When V2Ag3LiK2O8 (space group P-4, no. 81) (+2% biaxial strain in the (001) plane, other dimensions held) is calculated with r²SCAN, the average nearest-neighbor distance is 2.007 Å, the smallest first-neighbour distance of silver is 2.298 Å and the maximum first-shell bond length around silver is 2.374 Å.
We ran HSE on ordered Mg0.5Zn0.5Pd (space group P4/mmm, no. 123) (P4/mmm order with 67% unlike pairs) (remark: doubtful: it includes the strain energy of another functional's geometry) and found that its energy per atom referenced to the Fm-3m atomic arrangement is -8.405 meV/atom.
When SnPb3O (space group Pm-3m, no. 221) is calculated with LDA (remark: doubtful: it includes the strain energy of another functional's geometry), the formation enthalpy is -0.4 eV atom⁻¹.
Measurements on Mn (I-43m) at ambient pressure find a volume of 12.20 Å³/atom (diffraction). We ran MS1 on Mn (space group Fm-3m, no. 225) (at 10 GPa) and found that its cell volume per atom is 10 A^3/atom.
When MnMg6As2 (space group P-62m, no. 189) (-0.75% uniaxial strain along [0001]) is calculated with GGA-PBEsol (remark: doubtful: differences from other cells or methods may come from unequal k-meshes, smearings or other settings), the MAE per atom (> 0 for easy axis) is 0.007 meV/atom and the magnetocrystalline anisotropy energy density (positive for an easy axis) is 0.058 MJ/m³.
We ran GGA-PBEsol on NiUSb (space group P6_3/mmc, no. 194) and found that its formation enthalpy is -0.2 eV atom⁻¹.
We ran HLE17 on AlIn2As3 (space group Cmcm, no. 63) and found that its electronic DOS in a window of about ±0.4 eV centered on the Fermi energy is 0.471 states/eV per atom.
When orthorhombic PdSi (+1.5% uniaxial strain along [010]) is calculated with optB88-vdW, the electronic DOS in a window of about ±0.2 eV centered on the Fermi energy is 0.236 states/eV per atom.
When Sr2CaPBi (space group P4/mmm, no. 123) is calculated with M06-SX, the computed direct gap E_g,dir is 0.230 eV.
As measured, TiS2 (P-3m1) has a bulk modulus of 45.9 GPa (by x-ray diffraction under pressure). When 1T-TiS2 is calculated with GFN1-xTB (tight binding) (remark: doubtful: it relaxed to a cell whose proportions differ from the given one's by over 8%), the bulk modulus B is 47 GPa.
When TlTeS (space group P21/c) is calculated with PET-OMAD-S (machine-learned potential), the cell volume per atom is 28 A^3/atom.
We ran HSE on Ga2TaPO8 (space group Cmmm) (at 6 GPa) and found that its computed energy band gap is 3.1 eV.
When BaCuAg2In (space group I4mm) is calculated with optB88-vdW, the electronic DOS in a window of about ±0.2 eV centered on the Fermi energy is 0.475 states/eV per atom.
We ran HSE on Ga4B3As7 (space group R3m, no. 160) (+1% biaxial strain in the (0001) plane) and found that its computed energy band gap is 1.0 eV.
We ran r2SCAN+D3(BJ)-ATM on TiNb15 (space group Pm-3m) and found that its computed energy band gap is 0.0 eV.
When RhNi (space group I41/amd) is calculated with r²SCAN, the unit-cell parameter a is 3.616 Å, the c-axis length is 7.457 Å, the D_calc is 11.01 g cm⁻³ and the average nearest-neighbor distance is 2.557 Å.
When Hf2SSeTe2 (space group Pmm2) is calculated with HLE17 (remark: doubtful), the 589 nm refractive index is 3.571.
We ran rev-vdW-DF2 on BiPOS2 (space group P4/nmm, no. 129) (at 3 GPa) and found that its cell volume per atom is 18 A^3/atom.
We ran GGA-PBEsol on Ga6ScMg (space group P4/mmm, no. 123) and found that its formation enthalpy is -0.3 eV atom⁻¹.
In experiments on CdTe (zincblende, F-43m), the band gap is 1.43 eV (298 K). We ran HSE on CdTe (space group P6_422, no. 181) and found that its computed energy band gap is 0.9 eV.
When HfNbGaC (space group P-6m2) is calculated with HSE, the bulk modulus B is 173 GPa.
We ran LDA on θ-CuAl2 and found that its electronic DOS in a window of about ±0.4 eV centered on the Fermi energy is 0.339 states/eV per atom.
Measurements on ZrMo2 (Fd-3m) find a volume of 18.36 Å³/atom (diffraction). We ran GGA-PBEsol on C15 ZrMo2 (space group Fd-3m) and found that its cell volume per atom is 18 A^3/atom.
When Pb6Si3C (space group R3m, no. 160) is calculated with r²SCAN, the computed energy band gap is 0.0 eV.